Computed values

ZnInAsTe (R3m), (11-20) surface, 6.4 Å film
functional: HSEsol+SOC
calculated smallest direct gap: 1.358 eV

LaCuS2 (Pnma)
functional: HSE06
calculated smallest direct gap: 2.799 eV

AsBa$_2$HgSb (No. 11)
functional: HSE06
calculated smallest direct gap: 0.749 eV
hole mass (harmonic mean over directions): 0.152 m_e

Bi$_2$CaLi$_2$Na$_2$ (No. 166)
functional: HSE12
calculated smallest direct gap: 1.123 eV

(111) CrH$_6$Sc$_2$ surface (No. 225), 7.5 Å slab
functional: HLE16
calculated smallest direct gap: 0.733 eV

zirconium titanate (No. 109)
functional: r2SCAN
calculated smallest direct gap: 2.914 eV
experiment: ZrTiO4 (alloy, Pbcn): band gap 3.65 eV (diffuse reflectance at room temperature)

(11$\bar{2}$0) CsIO$_6$Ti surface (No. 149), 5.2 Å slab
functional: HSE06
calculated smallest direct gap: 4.147 eV

(10$\bar{1}$0) indium nitride surface, 12.3 Å slab
functional: SCAN
calculated smallest direct gap: 0.311 eV
experiment: bulk InN (P63mc): band gap 0.67 eV

Ge$_2$SeTe (No. 26)
functional: GW (G0W0@r2SCAN)
calculated smallest direct gap: 1.070 eV

Pb6STe5 (P-3m1), (10-10) surface, 7.8 Å film
functional: HSE06
calculated smallest direct gap: 1.076 eV

(100) AlBInP$_3$ surface (No. 31), 11.1 Å slab
functional: HISS
calculated smallest direct gap: 2.118 eV

(010) Mg$_2$Pb$_2$Se$_3$Te surface (No. 1), 4.2 Å slab
functional: HISS+SOC
calculated smallest direct gap: 2.569 eV

(11$\bar{2}$0) CuGePS surface (No. 160), 3.7 Å slab
functional: SOGGA
calculated smallest direct gap: 1.314 eV

(11$\bar{2}$0) AcO$_6$ScTe surface (No. 149), 10.7 Å slab
functional: HSE06
calculated smallest direct gap: 4.188 eV

YAlCO (R-3m), (11-20) surface, 6.9 Å film
functional: HSE06
calculated smallest direct gap: 2.205 eV

Hg$_2$Se$_4$TeZn$_3$ (No. 160)
functional: HSE06
calculated smallest direct gap: 0.635 eV

Na2InGaSe4 (I-4), (100) surface, 16.8 Å film
functional: HSE06
calculated smallest direct gap: 2.319 eV

(100) PdSe$_6$Zr$_2$ surface (No. 12), 9.9 Å slab
functional: HSE06
calculated smallest direct gap: 0.163 eV

Cd$_2$HgSeTe$_2$ (No. 8)
functional: r2SCAN
calculated smallest direct gap: 0.451 eV

(11$\bar{2}$0) Pb$_2$SeSnTe$_2$ surface (No. 156), 6.7 Å slab
functional: HSE06
calculated smallest direct gap: 1.240 eV

SSeSnZn (No. 160)
functional: rSCAN
calculated smallest direct gap: 1.291 eV

(11$\bar{2}$0) Ca$_2$N$_2$Sr surface (No. 164), 11.8 Å slab
functional: PBEsol+D3
calculated smallest direct gap: 0.952 eV

(001) lanthanum vanadate surface (No. 88), 11.9 Å slab
functional: HSE06
calculated smallest direct gap: 4.623 eV

wurtzite GaP (P63mc), (11-20) surface, 5.7 Å film
functional: HSE06@PBE
calculated smallest direct gap: 2.223 eV
experiment: GaP (wurtzite, P63mc): band gap 2.13 eV (nanostructure, 4 K)

(010) CdMgSSe surface (No. 8), 10.4 Å slab
functional: HSE06
calculated smallest direct gap: 3.110 eV

(010) BeTe$_2$Zn surface (No. 33), 16.5 Å slab
functional: HSE12
calculated smallest direct gap: 3.353 eV

ClSbSe (No. 156)
functional: evGW0@r2SCAN
calculated smallest direct gap: 1.619 eV

(110) half-Heusler RuSbV surface, 12.7 Å slab
functional: HSE06
calculated smallest direct gap: 0.826 eV

(110) GeI$_3$In surface (No. 63), 8.3 Å slab
functional: LDA
calculated smallest direct gap: 1.980 eV

HNSr (No. 107)
functional: PBEsol
calculated smallest direct gap: 1.842 eV

(11$\bar{2}$0) As$_2$Li$_4$Sr surface (No. 166), 8.7 Å slab
functional: mBEEF
calculated smallest direct gap: 1.623 eV

(10$\bar{1}$0) Ca$_2$CdO$_3$ surface (No. 164), 8.8 Å slab
functional: HSE06
calculated smallest direct gap: 1.771 eV